First-principles data

Compound	Space group	System	experiment	Method	Calculated energy band gap [eV]
ordered SnS0.5Se1.5	Pc	2D sheet, 1 layer thick	-	rev-vdW-DF2	0.82
Al2Ga4P3As3	Cm	-	-	r2SCANh	2.02
Pd3BiSbSe2	C2/m	-	-	RPBE	0.00
ordered CdS0.5Se0.5	P3m1	(11-20) surface plane, slab thickness = 8.6 Å	-	HSE06@PBE	2.48
geikielite (MgTiO3)	R-3	-	band gap = 3.7 eV (geikielite)	HSEsol	5.26
zinc-blende AlP	F-43m	(110) surface, 5.8 Å film	bulk AlP (zincblende, F-43m): band gap = 2.43 eV (300 K, indirect)	HSE06@PBE	1.12
ZrGeTe4	Cmc21	(1 1 0) surface plane, slab thickness = 11.5 Å	ZrGeTe4 (Cmc21): optical gap = 0.5 eV (roughly, an indirect gap, at room temperature, from a Tauc plot, on bulk flakes)	HSE06@PBE	1.11
WMoC	P3m1	(11-20) surface plane, slab thickness = 4.5 Å	-	GGA-PBEsol	0.00
BaSnPCl	-	2D sheet	-	HSE06	1.75
molybdenum (Mo)	-	(0 0 1) surface plane, slab thickness = 9.4 Å	bulk Mo (Im-3m): band gap = 0 eV (a metal, no gap)	LDA	0.00
NbS2Cl2	C2/m	sheet, 1 layer	bulk NbS2Cl2 (C2/m): band gap = 1.89 eV (single crystal, 298 K, indirect, optical absorption)	LDA	1.58
HfTiZrNbO8	P2	-	-	LDA	0.00
LuNbO4	I41/amd	(110) surface, 5.0 Å film	-	HSE06@PBE	5.51
disilicon dinitride oxide (Si2N2O)	-	slab model of the (110) surface, about 9 Å thick, with antimony in place of the outermost nitrogen	-	LAK	0.84
MgCdZn2S4	Cm	(010) surface, 9.8 Å film	-	HSE06	3.56
NbW4	R-3m	(0001) surface, 13.9 Å film	-	GGA-PBE	0.00